Simulation summary

We ran r2SCAN on the (001) surface of rock-salt InP [Fm-3m] (8.2 Å film) and found that its surface energy σ is 0.50 J m-2. In the lab, InP (F-43m) shows a surface energy of 0.86 J/m² (single crystal, (110) face, indentation bend fracture).
When a (100)-oriented AlNO₄ surface [P2₁] (11.6 Å thick film) is calculated with LDA, the ionisation energy is 7.08 eV.
We ran PET-OMAD-S (machine-learned potential) on zinc-blende CdTe [F-43m] and found that its bulk modulus K is 41 GPa. In the lab, it shows a bulk modulus of 43.7 GPa.
We ran PBE on Cd₂STe [P3m1] (+3% biaxial strain in the (0001) plane, indexed on the ordered cell) and found that its calculated highest occupied to lowest unoccupied eigenvalue gap is 0.190 eV.
We ran PBE on a (010)-oriented NbW₂ surface [Fmmm] (4.5 Å thick film) and found that its surface energy σ is 2.85 J m-2.
When CoIrW [Imma] is calculated with PET-OMat-S (machine-learned potential), the shear modulus (VRH average) is 133.8 GPa, the Young's modulus (Voigt–Reuss–Hill average) is 347.1 GPa, the maximum zone-centre vibrational frequency of the computational cell is 372.9 cm^-1, the Poisson's ratio (Hill) is 0.297, the polycrystalline longitudinal sound velocity is 5.153 km/s and the polycrystalline transverse sound velocity is 2.770 km/s.
We ran PET-OMat-S (machine-learned potential) on As₃Ga₄Sb [P-43m] and found that its mean atomic volume is 25.4 Å³ per atom.
We ran LDA on C₄Nb₃Ta [Pm-3m] and found that its formation energy is -0.67 eV atom⁻¹.
When a (100)-oriented tetragonal tungsten(VI) oxide surface [P4/ncc] (10.5 Å thick film) is calculated with PBEsol, the average nearest-neighbor distance ⟨dNN⟩ is 1.782 angstrom, the vertical distance between the film's topmost and bottommost nuclei is 10.50 angstrom and the smallest interatomic separation is 1.699 angstrom.
We ran HSE06@PBE on a (110)-oriented film of gallium(III) phosphide (approximately 10 Å thick, with As on the outermost P sites) and found that its calculated band gap Eg is 1.40 eV.
When a two-dimensional structure of berndtite (tin(IV) sulfide) [P-3m1] (N = 5 layers) is calculated with rev-vdW-DF2, the E_vac − E_CBM is 5.46 eV. Experimentally, SnS2 (P-3m1) has an electron affinity of 4.16 eV (single crystal, 300 K, slight surface contamination, possible band bending, XPS and IPES).
When a neutral missing niobium atom in N₃NbTa₂ [Pmc2₁] (calculated in a cell of 24 atoms) is calculated with BLYP, the mean density of states in a window of roughly ±0.4 eV centred on EF is 0.250 states/eV per atom.
When a two-dimensional structure of Hf₃S₃Se₅Zr is calculated with GLLB-SC, the me* is 0.39 m0.
We ran PBEsol on Zn2SeO [P-4m2] and found that its ρ is 5.695 g/cc, its average nearest-neighbor distance ⟨dNN⟩ is 2.134 angstrom, its mean Se–neighbor distance (4 nearest neighbors) is 2.388 angstrom and its mean O–neighbor distance (4 nearest neighbors) is 2.049 angstrom.
When the (010) surface of Pt3S2Se4 [C2/m] (3.7 Å film) is calculated with PBEsol, the work function φ is 5.04 eV.
We ran PBEsol on Ag substituting for Rh in Rh [Fm-3m] (1 in 27) and found that its a-axis lattice constant is 3.790 angstrom, its ⟨dNN⟩ (dopant site, 12-fold coordination) is 2.713 angstrom and its ΔV/V (per-atom volumes) is 0.789 %.
We ran PBEsol on a (11-20)-oriented AgCoCu surface [P3m1] (5.3 Å thick film) (remark: not the ground state) and found that its net magnetization is 0.58 Bohr magnetons per atom.
When a (010)-oriented Al₄AsP₃ surface [Cm] (3.9 Å thick film) is calculated with PBE+D3(BJ), the calculated band gap Eg is 2.18 eV.
We ran PBEsol on a neutral missing zinc atom in CuO₂Zn [Pmma] (supercell size: 32 atoms, reference: pure elements) (remark: doubtful) and found that its defect formation energy is 1.71 eV.
We ran PBE on substitutional ruthenium on the iron site in C15 Fe₂Lu [Fd-3m] (site fraction 1/16) and found that its substitutional energy is -0.53 eV.
When a (11-20)-oriented Au₆Cu surface [R-3m] (5.8 Å thick film) is calculated with EAM (force field), the surface energy σ is 1.49 J m-2.
We ran RPBE on the (111) surface of Pt3Al [Pm-3m] (4.5 Å film) and found that its work function φ is 5.06 eV.
We ran PBEsol on the (110) surface of half-Heusler NiMnSb [F-43m] (4.2 Å film) (remark: doubtful: it includes the strain energy of another functional's geometry) and found that its surface energy σ is 1.57 J m-2.
When a two-dimensional structure of tungsten disulphide [P6₃/mmc] (N = 3 layers) is calculated with PBE, the E_vac − E_CBM is 3.83 eV. In the lab, WS2 (R3m) shows an electron affinity of 3.62 eV (film, 1 layer, inverse photoemission with UPS).
We ran PBE on a neutral B interstitial in rhombohedral Sb [R-3m] (32-atom cell, from the pure elements) and found that its defect formation energy is 2.74 eV.
We ran PBEsol on a (100)-oriented GaInSb₂ surface [Pmn2₁] (8.9 Å thick film) and found that its surface energy σ is 0.40 J m-2.
When a neutral missing chlorine atom (5-fold site) in Cl₄Li₂Mn [Fmmm] (supercell size: 28 atoms, reference: pure elements) is calculated with PBE, the defect formation energy is 4.03 eV.
When a (11-20) film of HfSe (about 9 Å thick, with Te for the outermost Se) is calculated with LDA, the work function φ is 3.98 eV.
When substitutional aluminum on the zinc site in VZn₃ [Pm-3m] (site fraction 1/24) is calculated with r2SCAN, the substitutional energy is -0.58 eV.
We ran PBE on LiSiNO [Pca21] and found that its calculated band gap Eg is 5.30 eV.
When a (110)-oriented Cu₄OS surface [P-43m] (9.6 Å thick film) is calculated with LAK, the ionisation energy is 5.31 eV.
When Ag₃Cl₂F [I4/mmm] is calculated with PBEsol, the orientationally averaged effective hole mass (harmonic average) is 0.709 m0, the C11 is 63.63 GPa, the C12 is 58.08 GPa, the C13 is 45.67 GPa, the C33 is 88.52 GPa and the C44 is -2.77 GPa.